Computed values

1. Rb2FeSe2O6 (R-3m): HSE06 (remark: doubtful) calculated width of the largest electronic gap close to E<sub>F</sub> 3.808 eV
2. Cd<sub>6</sub>S<sub>5</sub>Se (No. 146), neutral S vacancy (site 3 of 3), 24-atom host supercell: r²SCANh calculated width of the largest electronic gap close to E<sub>F</sub> 2.050 eV, calculated electronic gap between occupied and empty levels 2.050 eV
3. InCrBF<sub>6</sub> (No. 1): DD-RSH-CAM calculated width of the largest electronic gap close to E<sub>F</sub> 6.074 eV, calculated electronic gap between occupied and empty levels 6.074 eV, highest spin magnetic moment among all atomic sites 3.764 Bohr magnetons
4. MgMn<sub>2</sub>P<sub>2</sub>O<sub>8</sub>F<sub>2</sub> (No. 1): HSE06 calculated width of the largest electronic gap close to E<sub>F</sub> 3.359 eV, calculated electronic gap between occupied and empty levels 3.359 eV, highest spin magnetic moment among all atomic sites 3.467 Bohr magnetons
5. alpha-cristobalite GeO2 (P41212), Cu substituting for Ge, 1 in 8: HSE06 calculated width of the largest electronic gap close to E<sub>F</sub> 2.722 eV, calculated electronic gap between occupied and empty levels 2.141 eV, total magnetic moment per cell 3 Bohr magnetons, highest spin magnetic moment among all atomic sites 1.130 Bohr magnetons; vs lab value: undoped GeO2 (rutile, P42/mnm): band gap = 4.6 eV
6. SnP<sub>2</sub>O<sub>6</sub>F<sub>2</sub> (No. 147), As at the P position, 1 of 6 replaced: rev-vdW-DF2 calculated width of the largest electronic gap close to E<sub>F</sub> 3.846 eV, calculated electronic gap between occupied and empty levels 3.846 eV
7. Cd<sub>3</sub>AsI<sub>3</sub> (No. 6), Ge at the As position, 1 of 4 replaced: DD-r²SCANH (remark: doubtful) calculated width of the largest electronic gap close to E<sub>F</sub> 0.978 eV
8. rock-salt PbSe (No. 225), Hf at the Pb position, doped with 12.5% hafnium: PBEsol calculated width of the largest electronic gap close to E<sub>F</sub> 0.593 eV, calculated electronic gap between occupied and empty levels 0.000 eV; vs lab value: undoped PbSe (rocksalt, Fm-3m): band gap = 0.26 eV (direct)
9. Sn<sub>3</sub>GeSi<sub>2</sub>N<sub>8</sub> (No. 160), neutral Sn-on-Si antisite (4-fold site), 28-atom host supercell: GW (G0W0 from r²SCAN) calculated width of the largest electronic gap close to E<sub>F</sub> 2.320 eV, calculated electronic gap between occupied and empty levels 2.320 eV
10. ZnSiO<sub>3</sub> (No. 72), Cu at the Zn position, 1 of 8 replaced: DD-RSH-CAM (remark: doubtful) calculated width of the largest electronic gap close to E<sub>F</sub> 8.621 eV
11. HfSe3 (P21/m): r²SCAN+rVV10 calculated width of the largest electronic gap close to E<sub>F</sub> 0.510 eV, calculated electronic gap between occupied and empty levels 0.510 eV; vs lab value: optical gap = 1.02 eV (ZrSe3 type, diffuse reflectance spectroscopy)
12. B<sub>3</sub>P<sub>2</sub>Sb (No. 44), Ga at the B position (next to 3 P and 1 Sb), 1 of 27 replaced: HSE06 calculated width of the largest electronic gap close to E<sub>F</sub> 1.173 eV, calculated electronic gap between occupied and empty levels 1.173 eV
13. Ba<sub>3</sub>CaFe<sub>2</sub>O<sub>9</sub> (No. 164), Ga at the Fe position, 1 of 6 replaced: r²SCAN (remark: doubtful) calculated width of the largest electronic gap close to E<sub>F</sub> 1.020 eV
14. Cu2CdSnSeTe3 (Cm): TASK calculated width of the largest electronic gap close to E<sub>F</sub> 0.859 eV, calculated electronic gap between occupied and empty levels 0.317 eV
15. double perovskite Ba<sub>2</sub>YSbO<sub>6</sub> (No. 225), La at the Y position, 1 of 4 replaced: DD-PBE0 calculated width of the largest electronic gap close to E<sub>F</sub> 6.520 eV, calculated electronic gap between occupied and empty levels 6.520 eV
16. K2YSbSe4 (P2/m), N substituting for Se (next to 1 Sb and 2 Y), 1 in 16: r²SCAN (remark: doubtful: the cells may differ in a second way, such as a distortion that only some of them made, so their differences needn't come from the stated change) calculated width of the largest electronic gap close to E<sub>F</sub> 1.799 eV
17. wurtzite-stannite Ag<sub>2</sub>HgSnSe<sub>4</sub>: HSE06 calculated width of the largest electronic gap close to E<sub>F</sub> 0.432 eV, calculated electronic gap between occupied and empty levels 0.432 eV
18. BGO (Bi<sub>4</sub>Ge<sub>3</sub>O<sub>12</sub>), Pd at the Ge position, 1 of 6 replaced: HSE06 (remark: doubtful) calculated width of the largest electronic gap close to E<sub>F</sub> 1.473 eV; vs lab value: undoped Bi4Ge3O12 (eulytite, I-43d): band gap = 4.1 eV (298 K, approximate value)
19. In3GaSe2S2 (P3m1): HSE06+D3(BJ) calculated width of the largest electronic gap close to E<sub>F</sub> 1.400 eV, calculated electronic gap between occupied and empty levels 1.400 eV
20. ilmenite-type ZnSnO3 (R-3), Se substituting for Sn, 1 in 8: rVV10 calculated width of the largest electronic gap close to E<sub>F</sub> 1.287 eV, calculated electronic gap between occupied and empty levels 1.287 eV; vs lab value: undoped ZnSnO3 (R-3): band gap = 3.7 eV (powder, optical absorption)
21. CaMn<sub>2</sub>Bi<sub>2</sub> (No. 164), Fe at the Mn position, 1 of 12 replaced: HSE06 (remark: doubtful: the moment doesn't fit the electron count, so bands are partly filled on this k-mesh) calculated width of the largest electronic gap close to E<sub>F</sub> 0.686 eV, calculated electronic gap between occupied and empty levels 0.000 eV, total magnetic moment per cell 2 Bohr magnetons, highest spin magnetic moment among all atomic sites 4.436 Bohr magnetons
22. Ba<sub>2</sub>Lu<sub>2</sub>O<sub>5</sub> (No. 123): DD-PBE0 calculated width of the largest electronic gap close to E<sub>F</sub> 4.149 eV, calculated electronic gap between occupied and empty levels 4.149 eV
23. anti-K2NiF4-type Ca<sub>4</sub>Bi<sub>2</sub>O: r²SCAN+rVV10 calculated width of the largest electronic gap close to E<sub>F</sub> 1.147 eV, calculated electronic gap between occupied and empty levels 1.147 eV
24. Li4CaSb2 (R-3m), Cd substituting for Li (11-fold site), 1 in 28: HSE06+SOC (remark: doubtful: the cells may be in different spin or electronic states, so their differences needn't come from the stated change) calculated width of the largest electronic gap close to E<sub>F</sub> 0.689 eV
25. wolframite-type ScTaO<sub>4</sub>, Br at the O position (next to 2 Sc and 1 Ta), 1 of 16 replaced: CAM-B3LYP (remark: doubtful) calculated width of the largest electronic gap close to E<sub>F</sub> 4.747 eV
26. β-Ga<sub>2</sub>Se<sub>3</sub>, Ca at the Ga position (site 2 of 2), 1 of 20 replaced: DD-RSH-CAM calculated width of the largest electronic gap close to E<sub>F</sub> 1.436 eV, calculated electronic gap between occupied and empty levels 1.436 eV, total magnetic moment per cell 1 Bohr magnetons, highest spin magnetic moment among all atomic sites 0.306 Bohr magnetons; vs lab value: undoped Ga2Se3 (β, Cc): band gap = 1.98 eV (300 K, indirect, optical absorption)
27. Hg3Zn3S4Se2 (Cm), neutral Zn interstitial, 36-atom cell: HSE06 (remark: doubtful: a label or description may not fit the structure that was computed) calculated width of the largest electronic gap close to E<sub>F</sub> 0.818 eV, calculated electronic gap between occupied and empty levels 0.818 eV
28. MgMn2O8, sheet: r²SCAN+rVV10 calculated width of the largest electronic gap close to E<sub>F</sub> 2.103 eV, calculated electronic gap between occupied and empty levels 2.103 eV
29. HfSnS<sub>3</sub>Se (No. 44): TM calculated width of the largest electronic gap close to E<sub>F</sub> 0.382 eV, calculated electronic gap between occupied and empty levels 0.382 eV
30. hexagonal delafossite YCuO<sub>2</sub>, Si at the Cu position, 1 of 8 replaced: r²SCAN (remark: doubtful) calculated width of the largest electronic gap close to E<sub>F</sub> 0.761 eV; vs lab value: undoped YCuO2 (phase not stated): optical gap = 3.5 eV
31. MgZn<sub>7</sub>S<sub>5</sub>Se<sub>3</sub> (No. 156), Te at the S position (site 5 of 5), 1 of 15 replaced: SOGGA calculated width of the largest electronic gap close to E<sub>F</sub> 1.500 eV, calculated electronic gap between occupied and empty levels 1.500 eV
32. Ga2AlPAs2 (C2): r²SCAN calculated width of the largest electronic gap close to E<sub>F</sub> 1.728 eV, calculated electronic gap between occupied and empty levels 1.728 eV